## Ca15CuS16 (I4/mmm)
r²SCAN results
volume: 23 Å³/atom

## LaMg2Ga2 (P4/mmm)
r²SCAN results
volume: 23 Å³/atom

## bismuth(III) phosphate (P21/m)
r²SCAN results
volume: 14 Å³/atom
experimental value: volume = 13.44 Å³/atom (diffraction)

## Ca15CrS16 (I4/mmm)
r²SCAN results
volume: 23 Å³/atom

## Zn16S15Br (I-43m)
r²SCAN results
volume: 20 Å³/atom